Hf4Be2GeSiTe2 (Imm2, no. 44) by r2SCAN+rVV10 → bulk modulus 67 GPa
NaTmZnS3 (R3m) by r2SCAN+rVV10 → bulk modulus 59 GPa
YThB5 (C2/c, no. 15) by r²SCAN → bulk modulus 134 GPa
TaO2 (C2/m) by r2SCAN+rVV10 → bulk modulus 248 GPa
Pt2Te3 (P63/mmc, no. 194) by r2SCAN+D4 → bulk modulus 64 GPa
V2GeSi3 (P4mm) by r²SCAN → bulk modulus 174 GPa
NaBiSe2 (Fd-3m, no. 227) by r2SCAN+rVV10 → bulk modulus 42 GPa
K4Ag2InAlAs4 (I222, no. 23) by r2SCAN+rVV10 → bulk modulus 33 GPa
CdZnSn2GeTe5 (R3m, no. 160) by r²SCAN → bulk modulus 37 GPa
CuZn2GaS4 (I-4, no. 82) by r2SCAN+rVV10 → bulk modulus 85 GPa
AgAl3 (Pm-3m) by r²SCAN → bulk modulus 94 GPa
Na4C4As (R-3m) by r²SCAN → bulk modulus 44 GPa
NiCuAl2 (P4/mmm, no. 123) by PBEsol → bulk modulus 154 GPa
KTlSe (Pmn21, no. 31) by r2SCAN+rVV10 → bulk modulus 18 GPa
CdAl30SiSb32 (P-42m, no. 111) by r2SCAN+rVV10 → bulk modulus 56 GPa
CaY6Bi2MgSe6 (Fm-3m, no. 225) by r2SCAN+rVV10 → bulk modulus 69 GPa
ZnSb2 (P41212, no. 92) by r²SCAN → bulk modulus 45 GPa
Li2ZnSeS (R3m, no. 160) by r²SCAN → bulk modulus 40 GPa
Ga2Nb4O13 (C2/m, no. 12) by r²SCAN → bulk modulus 188 GPa
Ca3Ta2N4 (P-3m1, no. 164) by PBEsol → bulk modulus 126 GPa
K4Ni3F10 (I4/mmm, no. 139) by r2SCAN+U → bulk modulus 69 GPa
α-quartz-type BPO4 by r2SCAN+rVV10 → bulk modulus 101 GPa [measured: BPO4 (I-4): bulk modulus 56 GPa (powder, high-pressure X-ray diffraction)]
Ca2Sc4O7 (P-1, no. 2) by r²SCAN → bulk modulus 142 GPa
LuSc2N2 (P-3m1, no. 164) by r2SCAN+D4 → bulk modulus 128 GPa
BiSbS3 (R3m) by r²SCAN → bulk modulus 24 GPa
Pt2MoO4 (P2/c, no. 13) by r²SCAN → bulk modulus 153 GPa
Cs4TiO4 (P-1) by r²SCAN → bulk modulus 27 GPa
HfZr2TiO8 (P21, no. 4) by r2SCAN+rVV10 → bulk modulus 172 GPa
Ir2Pd4Ge (P4/mmm, no. 123) by r²SCAN → bulk modulus 206 GPa
Ac2MgCd3Al4 (C222, no. 21) by PBEsol → bulk modulus 64 GPa
PbSe4 (P212121, no. 19) by r2SCAN+rVV10 → bulk modulus 21 GPa
Ba2GeSb4S10 (P42/mbc, no. 135) by r2SCAN+rVV10 → bulk modulus 26 GPa